| compound | symmetry | system | functional | remark | result | measured |
|---|---|---|---|---|---|---|
| AlBNAs | Cm | (010) surface, 5.3 Å film | DFT (PBEsol) | - | conduction band minimum below the vacuum level 3.91 eV | - |
| oP10-FeB4 | - | P_B (6-fold site), P doping level: 12.5% | rSCAN | - | electronic DOS in a window of about ±0.4 eV centered on the Fermi energy 0.255 states/eV per atom; near-EF spin polarization -4.47 %; total spin magnetic moment of the cell 1.834 μB; largest on-site spin moment 1.077 μB | - |
| Ga3Te2Se | Cm | sheet, 1 layer | HSE06@PBE | - | calculated band gap 2.07 eV | Ga3Te2Se (alloy, C2/m): band gap 1.78 eV (nanostructure, room-temperature photoluminescence) |
| orthorhombic Ge3Si5 | Amm2 | neutral Va_Ge (site 1 of 2), biaxial ε∥ = +4.5% on (001), 32 atoms/cell | MS2 | doubtful | total spin magnetic moment of the cell 0.444 μB; largest on-site spin moment 0.079 μB | - |
| L11 NiCu | R-3m | (10-10) surface, 5.0 Å film | DFT (PBEsol) | - | surface energy per unit area 2.35 J/m2 | - |
| PtSTe | - | isolated sheet | DFT (PBEsol) | doubtful | conduction band minimum below the vacuum level 5.38 eV | - |
| tetragonal NbZrO4 | P-4m2 | In_Nb, -2.4% (001) epitaxial strain, dopant fraction 1/4 | DFT (PBEsol) | - | ΔE_sub 0.92 eV | - |
| orthorhombic Ti3CN2 | Immm | neutral Va_C, 30-atom simulation cell, with respect to the elemental phases | WC | doubtful: it includes the strain energy of another functional's geometry | formation enthalpy 1.01 eV | - |
| monoclinic RhCo | C2/m | (001)-oriented surface, 11.8 Å thin film | r2SCAN meta-GGA | doubtful: it includes the strain energy of another functional's geometry | surface energy per unit area 2.32 J/m2 | - |
| orthorhombic TiNbSi4 | Pmma | - | PET-MAD-S 1.6 (machine-learned potential) | - | G_Hill 94.22 GPa; Young's modulus (Voigt–Reuss–Hill average) 231.5 GPa; VRH Poisson's ratio 0.229; speed of sound (longitudinal, polycrystalline) 7.427 km/s; vt (polycrystal) 4.406 km/s; Debye temperature from elastic constants 596.7 K | - |
| monoclinic InGaO3 | C2/m | (001)-oriented surface, 17.7 Å thin film | DFT (PBE) | doubtful: it includes the strain energy of another functional's geometry | surface energy per unit area 1.28 J/m2 | - |
| CeOS | P3m1 | - | MACE-MPA-0+D3(BJ) (machine-learned potential) | - | enthalpy of formation -2.67 eV per atom | - |
| InGaS3 | R3c | - | PBE+D3 | doubtful: it includes the strain energy of another functional's geometry | enthalpy of formation -0.67 eV per atom | - |
| trigonal Ti2HfCN2 | P-3m1 | - | optB88-vdW | - | electronic DOS in a window of about ±0.2 eV centered on the Fermi energy 0.327 states/eV per atom | - |
| MnFe | P4/mmm | (110) surface, 6.9 Å film | MEAM (force field) | - | surface energy per unit area 1.93 J/m2 | - |
| hexagonal MgZnSe2 | P63mc | - | DFT (PBE) | - | second-order elastic constant C13 32.35 GPa; second-order elastic constant C33 89.84 GPa; second-order elastic constant C44 16.69 GPa; VRH Poisson's ratio 0.327; speed of sound (longitudinal, polycrystalline) 4.343 km/s; vt (polycrystal) 2.203 km/s | - |